| Compound | Symmetry | Case | Theory | Remark | Result | experiment |
|---|---|---|---|---|---|---|
| CaSnO3 | R-3 | at 9 GPa | rigid-ion Morse (force field) | - | volume 12.6 Å³ per atom | CaSnO3 (R-3) at ambient pressure: volume 13.29 Å³/atom (diffraction) |
| vacancy-ordered double perovskite K2TiCl6 | - | +1.6% uniaxial strain along [110] | PBEsol | - | density 2.436 g/cm³; mean distance to the nearest neighbour 2.577 Å; shortest distance from Ti to its first shell of neighbours 2.329 Å; longest distance from Ti to its first shell of neighbours 2.336 Å; mean transverse strain -0.432 % | unstrained K2TiCl6 (Fm-3m): density 2.4 g/cm³ (298 K) |
| trigonal PtS2 | P-3m1 | -1.6% biaxial strain in the (0001) plane | PBE+D3(BJ) | - | lattice constant a 3.527 Å; lattice constant c 4.797 Å; density 8.331 g/cm³; mean distance to the nearest neighbour 2.383 Å; shortest distance from Pt to its first shell of neighbours 2.383 Å; longest distance from Pt to its first shell of neighbours 2.383 Å | unstrained PtS2 (CdI2 type (C6), P-3m1): a = 3.54, c = 5.02 Å; unstrained PtS2 (P-3m1): density 7.66 g/cm³ (298 K) |
| monoclinic SnGeSb2Te5 | Cm | +2% biaxial strain in the (010) plane | LDA | - | volume 32.1 Å³ per atom | - |
| rhombohedral BAlAsSb | R3m | - | PBE+D3 | - | formation energy 0.03 eV per atom | - |
| orthorhombic Ti5CN4 | Immm | -2.4% uniaxial strain along [001] | r2SCAN | - | density of states within about 0.2 eV of the Fermi level 0.371 states/eV per atom | - |
| trigonal Ag2Ga2Se3Te | P3m1 | - | LDA | doubtful | density of states within about 0.2 eV of the Fermi level 0.229 states/eV per atom | - |
| tetragonal CdSnO2 | P4mm | - | LDA | - | formation energy -1.22 eV per atom | - |
| zinc blende Si0.5Ge0.5 | - | - | SevenNet-l3i5 (machine-learned potential) | - | Vickers hardness (empirical estimate) 6.019 GPa; longitudinal speed of sound in a polycrystal 5.881 km/s; transverse speed of sound in a polycrystal 3.229 km/s; elastic Debye temperature 383.2 K | - |
| orthorhombic In7P6As | Imm2 | - | GFN1-xTB (tight binding) | without LO-TO splitting | highest zone-center phonon frequency 350 cm⁻¹ | - |
| trigonal Na2AgI3 | P-3m1 | +1.6% biaxial strain in the (0001) plane, other dimensions held | HSE06@PBE | - | theoretical smallest direct gap 3.530 eV | - |
| orthorhombic HfNbTi2O8 | Cmmm | - | PBE | doubtful: it includes the strain energy of another functional's geometry | formation energy -3.07 eV per atom | - |
| InBi | C2/m | on the lattice of InSb | TPSS | - | density of states within about 0.2 eV of the Fermi level 0.513 states/eV per atom; mean Fermi velocity 11.54 10⁵ m/s | - |
| ScInAl2O6 | R3 | +2% biaxial strain in the (11-20) plane, other dimensions held | PBEsol | doubtful | energy relative to the unstrained cell 9.826 meV/atom | - |
| rhombohedral PbSi4C2Ge3 | R3m | -1.2% biaxial strain in the (0001) plane | GFN1-xTB (tight binding) | - | density of states within about 0.2 eV of the Fermi level 0.257 states/eV per atom | - |
| monoclinic BaPI | Cc | +1.2% biaxial strain in the (100) plane | PBEsol | - | longest distance from Ba to its first shell of neighbours 3.473 Å; strain normal to the (100) plane -1.474 % | - |
| monoclinic CoRuGeSi | Pm | - | PET-OMat-S (machine-learned potential) | - | shear modulus (Hill average) 83.70 GPa; Young's modulus (Hill average) 217.0 GPa; Poisson's ratio (Hill average) 0.296; longitudinal speed of sound in a polycrystal 6.009 km/s; transverse speed of sound in a polycrystal 3.234 km/s; elastic Debye temperature 451.2 K | - |
| orthorhombic Pb2InNbO6 | Amm2 | - | AM05 | - | hole mass (harmonic mean over directions) 0.714 m_e | - |
| orthorhombic Ba4AlFeNb2O12 | Amm2 | +3% uniaxial strain along [010] | PBE | doubtful | longest distance from Ba to its first shell of neighbours 3.047 Å | - |
| rhombohedral AgBiSe2 | R-3m | - | PET-OMat-S (machine-learned potential) | - | volume 33.6 Å³ per atom | AgBiSe2 (P-3m1): volume 24.80 Å³/atom (diffraction) |
| B2 MnZn | Pm-3m | -2.4% biaxial strain in the (001) plane | PBE | - | density of states within about 0.4 eV of the Fermi level 0.618 states/eV per atom; largest spin moment on one atom 3.366 μB; energy relative to the unstrained cell -0.036 meV/atom; mean in-plane stress, positive in tension 0.082 GPa | unstrained Mn0.50Zn0.50 (alloy, β1, CsCl type, Pm-3m): ordered moment 3.4 μB (for Mn, canted, total Mn moment, neutron diffraction) |
| trigonal YScInN3 | P3m1 | +1.5% biaxial strain in the (0001) plane | PBE | - | energy relative to the unstrained cell 6.885 meV/atom; mean in-plane stress, positive in tension 5.470 GPa | - |
| orthorhombic Fe3CoPd4Ni4 | Pmm2 | +1.6% biaxial strain in the (001) plane | PBEsol | - | density of states within about 0.4 eV of the Fermi level 0.870 states/eV per atom; spin polarisation near the Fermi level -61.46 %; largest spin moment on one atom 3.108 μB; energy relative to the unstrained cell 5.418 meV/atom; mean in-plane stress, positive in tension 4.058 GPa | - |
| SnSiO4 | Cmmm | -1.5% biaxial strain in the (010) plane | PW91 | - | energy relative to the unstrained cell 10.14 meV/atom; mean in-plane stress, positive in tension -10.70 GPa | - |